With MACE-MPA-0 (machine-learned potential), we obtain for ZrCd3 (Pm-3m) a bulk modulus of 70 GPa.

With DFT-LDA, we obtain for Ti2TaS2Se4 (P3m1) (on the lattice of Ti2VS2Se4) a calculated band gap of 0.00 eV.

With GGA-PBEsol, we obtain for rhombohedral LaCuO3 (under biaxial strain of +1% in the (0001) plane) a density of states within about 0.2 eV of the Fermi level of 0.274 states/eV per atom and an energy relative to the unstrained cell of 1.550 meV/atom.

With MACE-MPA-0 (machine-learned potential), we obtain for TiMnO4 (P2_1/c) a volume of 10.3 Å³ per atom.

Calculations on CdHgSeTe (P4/nmm) with PET-MAD-S 1.6 (machine-learned potential) yield an energy of formation of -0.34 eV per atom.

With PET-MAD-S 1.6 (machine-learned potential), we obtain for BaSrSnS4 (P21/m) (remark: without LO-TO splitting) a top optical phonon of 384 cm⁻¹.

In experiments on TaS2 (Fmm2), the volume is 35.06 Å³/atom (diffraction). Calculations on 3R-tantalum disulfide (R3m) with BEEF-vdW yield a volume of 21.1 Å³ per atom.

Calculations on CaNiO2 (P4/mmm) with LDA (VWN) yield a density of states within about 0.2 eV of the Fermi level of 0.687 states/eV per atom, a mean Fermi velocity of 2.313 10⁵ m/s, a spin polarisation near the Fermi level of -49.42 % and a largest spin moment on one atom of 0.358 μB.

Calculations on a sheet of TiReS4 with r²SCAN yield a density of states within about 0.2 eV of the Fermi level of 0.250 states/eV per atom.

With WC, we obtain for ZrAuCuIn (F-43m) a density of states within about 0.2 eV of the Fermi level of 0.368 states/eV per atom.

With TM, we obtain for Hf4TaN4 (I4/m) an energy of formation of -1.62 eV per atom.

Calculations on Pb3Sn3Se4Te2 (C2/m) with PET-OMAD-S (machine-learned potential) yield a lowest optical phonon at the zone centre (negative if imaginary) of -69.26 cm⁻¹.

With SevenNet-0 (machine-learned potential), we obtain for Ag4Zn2TiGeTe8 (C2) an energy of formation of -0.28 eV per atom.

With HSE, we obtain for FeCu2Ga (P4/mmm) a net moment of 0.70 μB per atom.

Calculations on Hf4C3S (Cmmm) with LDA (VWN) yield a density of states within about 0.2 eV of the Fermi level of 0.242 states/eV per atom.

Calculations on Li2CaMgI6 (R3) with HSE yield a calculated smallest direct gap of 4.482 eV and a hole mass (harmonic mean over directions) of 0.729 m_e.

With HSE, we obtain for Ir3Cu7 (Cm) a density of states within about 0.2 eV of the Fermi level of 0.344 states/eV per atom.

With HISS, we obtain for C4H16Cl4FeN2 (P21/c) (at 2 GPa) a net moment of 0.15 μB per atom.

With WC, we obtain for Pt3AgRh4 (P2/m) (remark: doubtful: it includes the strain energy of another functional's geometry) an energy of formation of 0.04 eV per atom.

With r²SCAN, we obtain for CoNiP (P4/nmm) (under biaxial strain of -1.5% in the (100) plane) (remark: doubtful: the average over energy may be far from the value at the Fermi level itself, and can even change the other way) a density of states within about 0.2 eV of the Fermi level of 0.163 states/eV per atom.

Calculations on ZnSiPSb (Cc) with HSE yield a volume of 22.9 Å³ per atom.

With HSE, we obtain for Ti4CdSiC2 (P-6m2) a lowest optical phonon at the zone centre (negative if imaginary) of 79.97 cm⁻¹.

Calculations on V4Ni (Fmmm) with SevenNet-0 (machine-learned potential) (remark: without LO-TO splitting) yield a top optical phonon of 202 cm⁻¹.

Calculations on Sr2Ag2PSb (P-6m2) (under biaxial strain of +3% in the (10-10) plane) with r²SCAN yield an energy relative to the unstrained cell of 12.85 meV/atom and a mean in-plane stress, positive in tension of 2.550 GPa.